Simulation summary

At the MACE-MPA-0 (machine-learned potential) level, PdBi2 [P31m] shows a formation energy of -0.22 eV/atom.
According to PBEsol, Li3Zn [I4/mmm] has a volumetric mass density of 2.253 g/cc, a mean distance to the closest neighbouring atom of 2.786 angstrom, an a of 4.107 angstrom, a c of 7.535 angstrom and a mean bond length between the Zn site and its 12 nearest neighbours of 2.826 angstrom.
At the PBE level, Al2PAs [R3m] shows a conduction-band effective mass of 0.32 m_0.
According to r2SCAN+rVV10, ordered Sb2S1.5Se1.5 [P2/m] has a hole conductivity effective mass (directional harmonic mean) of 0.440 m_0.
According to PBE, La2CaMoO6 [R-3] has a formation energy of -2.86 eV/atom.
According to r²SCAN, LiNbSe3 [C2] has a volumetric mass density of 5.045 g/cc and a mean distance to the closest neighbouring atom of 2.568 angstrom.
According to LDA, CoAl2 [P-3m1] has a magnetic moment of 0.03 Bohr magnetons per atom.
At the PBE level, Zr3TaSi8 [C222] shows an average volume per atom of 16.1 Å³ per atom.
According to PBE, MnHI [P63/mmc] (remark: doubtful) has a mean density of states in a window of roughly ±0.2 eV centred on EF of 0.217 states/eV per atom and a spin polarisation near the Fermi level of -41.17 %.
At the HSE06 level, ZrBeSi [P63/mmc] ((10-10)-plane biaxial strain: -1.5%) shows a calculated energy band gap of 0.00 eV.
At the MACE-MPA-0 (machine-learned potential) level, hcp Co [P63/mmc] (remark: without LO-TO splitting) shows a highest phonon wavenumber at q = 0 (without LO–TO splitting) of 246 cm⁻¹.
At the PBEsol level, Fe7Co [Cmmm] shows an average volume per atom of 10.9 Å³ per atom.
According to Tersoff (force field), ordered Si0.5Ge0.5 [P3m1] has an average volume per atom of 21.3 Å³ per atom.
According to GFN1-xTB (tight binding), ordered Ga0.75Al0.25N [P3m1] (shear strain of +1.2% between the [0001] and [1-100] directions) has an E(ε) − E(0) of 0.240 meV/atom and a τ of 0.500 GPa.
At the optB88-vdW level, AgZn3 [P-6m2] (+1.2% biaxial strain in the (0001) plane) shows a calculated energy band gap of 0.00 eV. In experiments on unstrained Ag0.25Zn0.75 (alloy, P63/mmc), the band gap is 0 eV (a metal, no gap).
At the PET-OMat-S (machine-learned potential) level, Na3Cr3GeO8 [P2/m] shows a B0 of 103 GPa.
At the PBEsol level, Ga2AlN3 [Cm] (uniaxial strain ε = +1.5% along [100]) shows a calculated energy band gap of 2.43 eV. Experimentally, Ga2AlN3 (alloy, P63mc) has a band gap of 4.09 eV (film, photoluminescence peak).
According to rev-vdW-DF2+U, MnZrO3 [R-3] (on the lattice of MnTiO3) has a conduction-band effective mass of 1.90 m_0.
At the vdW-DF-C09 level, orthorhombic CuSe ((001)-plane biaxial strain: +1.6%) shows a mean density of states in a window of roughly ±0.4 eV centred on EF of 0.430 states/eV per atom, an E(ε) − E(0) of 6.107 meV/atom and a ⟨σ∥⟩ (tension positive) of 2.803 GPa.
According to PET-OMat-S (machine-learned potential), NaAu2Ag2P4 [P-3m1] has a C11 of 99.94 GPa, a C12 of 72.13 GPa, a C13 of 26.68 GPa, a C33 of 51.65 GPa and a C44 of -13.73 GPa.
At the LDA level, LaFeS3 [Pm-3m] shows a mean density of states in a window of roughly ±0.2 eV centred on EF of 0.836 states/eV per atom, a spin polarisation near the Fermi level of -72.22 % and a highest spin moment of any atom of 2.150 μB.
At the PBEsol level, Ti2N2O [Cmc21] (uniaxial strain ε = +1.5% along [100]) shows a calculated energy band gap of 2.12 eV.
At the PBE level, ZrTaSiSn [Pmmm] (at 12 GPa) shows an a of 3.765 angstrom, a cell parameter along the b axis of 4.714 angstrom, a c of 8.007 angstrom, a volumetric mass density of 9.792 g/cc, a mean distance to the closest neighbouring atom of 2.737 angstrom and a mean bond length between the Sn site and its 12 nearest neighbours of 2.952 angstrom.
At the r2SCAN+D3(BJ) level, TaWS2Se2 [P3m1] (+2.4% biaxial strain in the (0001) plane) shows an average volume per atom of 20.8 Å³ per atom.
According to revTPSS, ramsdellite TiO2 [Pnma] has a hole conductivity effective mass (directional harmonic mean) of 1.875 m_0. In the lab, TiO2 (anatase, I41/amd) shows a hole mass of 0.8 m_e.
At the PET-MAD-S 1.6 (machine-learned potential) level, ordered InTe0.75S0.25 [Cmmm] ((001)-plane biaxial strain: +1.6%) shows an E(ε) − E(0) of 2.419 meV/atom and a ⟨σ∥⟩ (tension positive) of 0.764 GPa.
At the PBEsol level, Pb3ZrTi2O9 [Pm] shows an average volume per atom of 13.2 Å³ per atom.
According to PW91, ordered Hf0.25Ti0.75Si [Pmn21] ((001)-plane biaxial strain: -1.5%) has an average volume per atom of 15.3 Å³ per atom.
At the MACE-MPA-0 (machine-learned potential) level, LaGd3O6 [P3m1] shows a formation energy of -3.58 eV/atom.
According to SCAN, BaO2 [Pnma] has an average volume per atom of 16.6 Å³ per atom. Experiment gives BaO2 (I4/mmm) a volume of 16.33 Å³/atom (diffraction).
According to SevenNet-0 (machine-learned potential), ZrN [P63/mmc] (+1% strain along [0001], no Poisson relaxation) has a lowest q = 0 optical phonon frequency ν_opt (minus sign if imaginary) of 83.53 cm⁻¹.
At the PBEsol level, In5AlN4As2 [Cm] (remark: without LO-TO splitting) shows a highest phonon wavenumber at q = 0 (without LO–TO splitting) of 643 cm⁻¹.